Computed values

monoclinic Ba2Mg3Ga2 (C2/m, monoclinic) | r2SCAN meta-GGA | net moment: 0.06 μB per atom
monoclinic V3Cr7 (C2/m, monoclinic) | r2SCAN meta-GGA | net moment: 0.18 μB per atom
ZnMo2O4 (Fd-3m) | r2SCAN+U | net moment: 0.00 μB per atom
MnCo3B4 (Pm) | r2SCAN meta-GGA | net moment: 0.28 μB per atom [lab value: Co0.75Mn0.25B (alloy, Pnma): saturation moment per atom 0.2646 μB (VSM)]